DFT results

We ran the study of adsorption in HSE06+D4 (starting from r²SCAN+D4's structures) on the (01-14) surface of La5Au2Bi3Sb2 (P-3m1) and found that its E$_{ads}$(H) from HSE06+D4 is -0.55 eV.

We ran r²SCANh on MnO$_2$ (Pbca, No. 61) and found that its calculated energy gap is 2.0 eV. Experiment gives MnO2 (β, P42/mnm) a band gap of 0.26 eV.

When Sc$_8$MgNaN$_9$ (R3m, No. 160) (non-spin-polarized) is calculated with DFT-r2SCAN, the mass per unit volume is 3.75 g/cm^3, the cohesive energy per atom is 5.93 eV/atom and the DOS at E$_F$ is 0.169 per eV per atom.

We ran DFT-HSE06 on Ag2SiO3 (P212121) and found that its calculated E$_g$ (direct) is 2.03 eV and its calculated band gap including spin-orbit coupling is 2.01 eV.

We ran r²SCAN+rVV10, against HSE06's band edges on $\mathrm{H_{i}}$ in MgCu$_2$SiTe$_4$ (I$\bar{4}$2m, No. 121) and found that its donor CTL below the CB minimum is 1.10 eV, its acceptor level above the VBM is 0.47 eV, its energy separation between the deepest defect level and the nearest band edge is 0.47 eV and its formation energy of H_i⁺ at the VBM is 1.36 eV.

When Co5Pt4 (Cmcm) is calculated with DFT-r2SCAN, the total magnetic moment per atom is 1.3 Bohr magnetons per atom.

We ran DFT-r2SCAN on a (10$\bar{1}$0)-oriented surface of Zr$_2$ScN$_3$ (P6$_3$mc, No. 186) and found that its E$_{vac}$ − E$_F$ is 3.0 eV.

When Pt2GaSe6 (C2/m) is calculated with r²SCAN+D4, the bulk modulus B is 57 GPa.

We ran DFT-HSE06 on WLaB$_4$ (Pbam, No. 55) and found that its calculated energy gap is 0.4 eV.

When MgZn3O4 (Cm) is calculated with DFT-r2SCAN, the formation energy from the elements is -1.9 eV/atom.

When the (110) surface of CdGa2SiAs4 (I-42m) (against: TiO2) is calculated with band alignment (HSE06, as a correction to r²SCAN+rVV10), the electron barrier height Φ$_e$ from rutile-phase TiO$_2$ at the lowest-energy face calculated with HSE06 is 0.83 eV, the HSE06 hole injection barrier from rutile TiO$_2$ is -2.96 eV and the min(CBO, VBO) with respect to rutile TiO$_2$ (HSE06) is -2.96 eV.

When Hf$_3$Ba$_4$O$_{10}$ (I4/mmm, No. 139) is calculated with DFT-r2SCAN, the bulk modulus B is 143 GPa.

When Pb3Y8Bi5Te24 (Cm) is calculated with r²SCAN+rVV10, the atomic volume is 35 A^3/atom.

We ran DFT-r2SCAN on Ru$_8$HfSi$_7$ (P4/mmm, No. 123) and found that its total magnetic moment per atom is 0.0 Bohr magnetons per atom.

We ran DFT-r2SCAN on ZnIrHf$_2$ (Fm$\bar{3}$m, No. 225) and found that its total magnetic moment per atom is 0.0 Bohr magnetons per atom.

We ran DFT-r2SCAN on Tc$_2$TiSi$_6$ (Fmmm, No. 69) and found that its shear modulus of elasticity is 170 GPa and its E-modulus is 397 GPa.

When a (001)-oriented surface of B$_2$S$_3$ (Cm, No. 8) is calculated with r²SCAN+rVV10, the surface energy is 0.1 J/m2.

When SnGa$_4$S$_7$ (Pc, No. 7) is calculated with DFT-r2SCAN, the atomic volume is 24 A^3/atom. When it is measured, the volume is 22.91 Å³/atom (293 K, diffraction).

When BiAsO$_4$ (I4$_1$/a, No. 88) is calculated with DFT-HSE06, the calculated energy gap is 4.4 eV.

When LiCaMnV$_2$P$_3$O$_{12}$ (Cc, No. 9) is calculated with r²SCAN+U, the bulk modulus B is 109 GPa.

We ran DFT-HSE06 on hermannroseite (CaCuPO$_5$H) and found that its calculated E$_g$ (direct) is 4.03 eV.

When In$_8$Ge$_6$O$_{28}$BP (P1, No. 1) is calculated with DFT-r2SCAN, the mass per unit volume is 5.52 g/cm^3, the decomposition energy (negative if stable) is 56 meV per atom and the cohesive energy per atom is 4.85 eV/atom.

We ran DFT-r2SCAN on OsC$_2$O$_2$I$_2$ (Pbca, No. 61) and found that its mass per unit volume is 4.47 g/cm^3, its decomposition energy (negative if stable) is -38 meV per atom and its cohesive energy per atom is 5.10 eV/atom.

We ran DFT-r2SCAN on the (0001) surface of ε-NiIn (P6/mmm) (slab: large) and found that its hydrogen adsorption energy calculated with the r²SCAN functional is -0.96 eV, its sulfur adsorption energy calculated with the r²SCAN functional is -2.21 eV and its r2SCAN-calculated ΔΔE_ads(H − S) is 1.25 eV.